Calculations on KLaRu2O6 in P4/mmm (-2% biaxial strain in the (100) plane) with PBEsol yield a cell length c of 7.487 Å, a calculated density of 6.796 g/cm^3, an average nearest-neighbor distance of 2.069 Å, a smallest first-neighbour distance of potassium of 2.788 Å, a maximum distance from K to its first-shell neighbors of 2.890 Å and a strain perpendicular to the (100) plane of 1.656 %.
Calculations on S3SeSn2 in #8 (+1.5% biaxial strain in the (100) plane) with r2SCAN+D3(BJ) yield a strain energy per atom of 4.923 meV atom⁻¹ and a half-trace of the in-plane stress tensor (compression negative) of 2.155 GPa.
Calculations on NbO6SrTlW in #216 with PBE yield a cell volume per atom of 13.2 A^3/atom.
Calculations on Cd3S2Se2Zn in #35 with HSE06@PBE yield a calculated minimum direct energy gap of 1.817 eV.
Calculations on a free-standing 2D crystal of Cl2CrGaS2 (on the lattice of CrGaS2Br2) with r²SCAN (remark: doubtful) yield an electron affinity (EA) of 5.83 eV.
Calculations on Pt2Si2Th in #139 (-1.2% biaxial strain in the (100) plane) with PBEsol yield a density of states within about 0.2 eV of the Fermi energy of 0.480 states/eV per atom, a strain energy per atom of 4.854 meV atom⁻¹ and a half-trace of the in-plane stress tensor (compression negative) of -3.785 GPa.
Calculations on Ge6SiSn in #8 (-3% biaxial strain in the (001) plane) with PET-OMAD-S (machine-learned potential) yield a strain energy per atom of 16.28 meV atom⁻¹ and a half-trace of the in-plane stress tensor (compression negative) of -3.775 GPa.
Calculations on diopside (calcium magnesium metasilicate) in #15 (+0.75% uniaxial strain along [010]) with rigid-ion Morse (force field) yield a cell volume per atom of 11.3 A^3/atom. In the lab, unstrained CaMgSi2O6 (C2/c) shows a volume of 10.93 Å³/atom (10 K, diffraction).
With WC, we obtain for a free-standing 2D crystal of BiBr6V (+2% uniaxial strain along a shortest lattice vector) a maximum site-projected spin moment of 1.857 Bohr magnetons.
Calculations on NiAgCu2 in P4/mmm with MACE-MPA-0 (machine-learned potential) yield a single-crystal elastic constant C44 of 82.93 GPa, a Poisson's ratio (Voigt–Reuss–Hill average) of 0.335, a polycrystalline longitudinal elastic wave velocity vl of 4.574 km s⁻¹, an isotropic aggregate VS of 2.281 km s⁻¹ and a θD from elastic constants of 322.3 K.
With PBEsol, we obtain for C8Si7Sn in #156 an orientationally averaged effective hole mass (harmonic average) of 0.612 mₑ.
With PBEsol, we obtain for CaZnO2 in P3m1 a cell volume per atom of 11.5 A^3/atom.